First-principles data

brookite titanium dioxide; DFT-PBE; mean atomic volume 11.0 Å³/atom; vs measured: volume = 10.72 Å³/atom (diffraction)